DFT results

formula  space group  case  measured  method  remark  V/N [Å³ per atom]
niobium tungsten molybdenum sulfide NbWMo2S8  Cm, #8  -2.4% strain applied along the [010] axis  -  GFN1-xTB (tight binding)  -  16.6
fluorite-type TiH2  -  -  volume = 7.25 Å³/atom (diffraction)  DFT-PBE  -  7.2
Ti-Ta-Ru compound TiTaRu2  P4/mmm, #123  +0.5% strain applied along the [001] axis  -  DFT-PBE  -  15.3
zirconium platinum silicide ZrPtSi2  Pmn21, #31  -  -  DFT-PBEsol  -  15.5
SiO2  P6322, #182  under 4 GPa  SiO2 (P3221) at ambient pressure: volume = 12.56 Å³/atom (298 K, diffraction)  non-SCC DFTB (tight binding)  -  13.4
ordered Zr0.25Ti0.75O2  P-4m2, #115  -  -  GFN1-xTB (tight binding)  -  11.0
TaO2H  P42/mmc  at 4.5 GPa  -  PET-MAD-S 1.6+D3(BJ) (machine-learned potential)  -  13.8
ordered Cd0.8Zn0.2Te  Imm2, #44  -  -  Stillinger-Weber (force field)  -  32.8
gold oxide AuO2  Fd-3m, #227  -  -  DFT-r2SCAN  -  16.2
barium zinc oxide BaZnO2  P3m1, #156  under 0.5 GPa  BaZnO2 (P3121) at ambient pressure: volume = 17.00 Å³/atom (diffraction)  CHGNet 0.3.0 (machine-learned potential)  -  19.4
Ga4Al2P3As3  Cm  +3% uniaxial strain along [010]  -  PET-OMat-S (machine-learned potential)  -  22.6
Os-Al compound OsAl2  I4/mmm, #139  -1.6% isotropic strain within the (001) plane  -  DFT-PBEsol  -  13.5
Sc4O3S3  P2/m, #10  under 12 GPa  -  SevenNet-0 (machine-learned potential)  -  13.8
ordered MnP0.5As0.5  Pmn21, #31  -1.5% isotropic strain within the (001) plane  -  DFT-PBEsol  -  12.3
thorium cobalt germanide ThCo2Ge2  P4/nmm, #129  ferromagnetically ordered  -  DFT-r2SCAN  doubtful  16.4
K2TeBr3I3  R3m, #160  -  -  DFT-PBE  -  42.9
CuIn2AsS2  I-4m2, #119  -  -  PBE+D3(BJ)  -  23.6
β-HgS  -  -  volume = 25.05 Å³/atom (diffraction)  DFT-r2SCAN  -  26.3
Hf-Mn-Zn compound HfMnZn  Ama2, #40  -  -  DFT-PBE  -  15.2
ordered GeS0.25Se0.25Te0.5  P2/m, #10  -  -  optB88-vdW  -  25.1
cubic TlI  -  -  volume = 36.99 Å³/atom (diffraction)  MACE-MPA-0 (machine-learned potential)  -  39.6
iridium platinum nickel silicide IrPtNi6Si8  Pm, #6  -  -  GFN1-xTB (tight binding)  doubtful: it relaxed to a cell whose proportions differ from the given one's by over 8%  14.4
Ba2Bi2O2Se3  C2/m  -  Ba2Bi2O2Se3 (P21/c): volume = 26.45 Å³/atom (295 K, diffraction)  DFT-PBEsol  -  26.1
TaSbO5  I4mm  -  -  DFT (LDA)  -  18.3
cobalt manganese germanide Co2MnGe  Fm-3m, #225  -  -  DFT-PBE  -  11.8
BaMgF2I2  Cm, #8  -  -  PET-MAD-S 1.6 (machine-learned potential)  -  27.5
gold silver antimonide AuAg2Sb2  Aea2, #41  -  -  PET-OMAD-S (machine-learned potential)  -  21.9
Hg3S2Te  C2, #5  +3.6% isotropic strain within the (100) plane  -  PET-OMat-S+D3(BJ) (machine-learned potential)  -  27.3
Hf2InC MAX phase  -  -  -  SevenNet-0 (machine-learned potential)  -  17.9
Ru-Mo compound Ru11Mo  Pmm2, #25  +2% strain applied along the [100] axis  -  DFT-PBE  -  14.1
ordered YGa0.5Al0.5N2  Pmm2, #25  -  -  PET-OMAD-S (machine-learned potential)  -  13.5
WSSe  P-3m1, #164  -  -  DFT (LDA)  -  18.3